DFT results

Ni4Sc2BCSi2 [#38] was studied in HSE06, where its formation energy equals -0.52 eV/atom.
Within HSE06, PdCu [R-3m] (remark: doubtful: it includes the strain energy of another functional's geometry) is found to have a formation energy of -0.17 eV/atom. Measurements on PdCu (Pm-3m) find a formation enthalpy of -25.3 kJ/mol.
Sn2Ge2STe2Se [#6] was studied in rev-vdW-DF2, where its formation energy equals -0.31 eV/atom.
SiGe3 [#63] was studied in HSE06 (remark: doubtful: it includes the strain energy of another functional's geometry), where its formation energy equals 0.01 eV/atom.